r²SCAN predicts that the Sr-Mg-Au compound Sr2MgAu7 (P-4m2) has an ω_p of 4.24 eV, a root-mean-square Fermi velocity of 5.77 ×10⁵ m/s, a figure of merit ρ_0λ of 18.5 ×10⁻¹⁶ Ω m², a smallest intraband plasma frequency of 4.12 eV, a largest principal value of ω_p of 4.46 eV and an electrical resistivity times electron mean free path (ρ·λ) for transport along the best axis of 15.7 ×10⁻¹⁶ Ω m². r²SCAN gives the zirconium indium gallium nitride Zr4InGaN2 (P-6m2) a density of states at the Fermi level of 0.29 per eV per atom. r²SCAN gives the Ca-Ni-Pt compound Ca3Ni8Pt (R-3m) (remark: metallic, and in good metals electrons carry most of the heat) a bulk modulus divided by modulus of rigidity of 2.22, a longitudinal wave velocity of 5.14 km/s, a speed of sound (transverse waves) of 2.73 km/s, a v_m of 3.05 km/s, a Debye temperature θ_D of 371 K and a theoretical minimum κ_L of 0.99 W m⁻¹ K⁻¹. r²SCAN gives the Co-Pt compound Co3Pt7 (C2/m) a stiffness coefficient c44 of 126 GPa, a stiffness coefficient c55 of 73.1 GPa, a stiffness coefficient c66 of 130 GPa, a stiffness coefficient c15 of 13.9 GPa, a stiffness coefficient c25 of -2.2 GPa and a stiffness coefficient c35 of -15.3 GPa. HSE predicts that ErP3O9 (Cc) (remark: 4f levels left out) has a theoretical minimum direct band gap of 7.70 eV. In experiments on CaV2O6 (C2/m), the formation enthalpy is -2330 kJ/mol (298 K). r²SCAN gives the calcium vanadium oxide CaV2O6 (P-31m) a heat of formation of -2.73 eV/atom. r²SCAN predicts that CaLaPt4Sn2 (P-6m2) has a density of states at the Fermi energy including spin-orbit interaction of 0.54 per eV per atom. Measurements on TlH2PO4 (P-1) find a volume of 13.03 Å³/atom (210 K, diffraction). r²SCAN gives TlH2PO4 (P-1) a mean atomic volume of 13.1 Å³ per atom. r²SCAN+U gives Li4FeSbO6 (C2) a formation energy relative to the convex hull of 0.0 meV per atom, a D_calc of 4.48 g/cm3 and an E_form (SOC) of -2.052 eV/atom. r²SCAN+rVV10 gives the potassium tantalum chloride KTa2Cl11 (P-1) a theoretical minimum direct band gap of 2.95 eV and a bandgap calculated with spin–orbit coupling (SOC) of 2.90 eV. r²SCAN shifted to the HSE06 gap + SOC predicts that RbK2BiBr6 (R3) has a direct optical absorption onset E_onset at 1 μm⁻¹ of 3.44 eV, a theoretical onset–gap separation (E_onset − E_gap) of 0.02 eV, a direct optical absorption onset E_onset at 10 μm⁻¹ of 3.44 eV, an α_direct at λ = 589 nm of 0.00 per μm and a maximum theoretical PV efficiency for a 0.5-micrometer-thick absorber (direct absorption only) of 1.5 %. r²SCAN predicts that the Sr-Ag-Zn compound Sr3Ag2Zn4 (C2/m) has a ρλ product along the least favorable axis of 21.0 ×10⁻¹⁶ Ω m².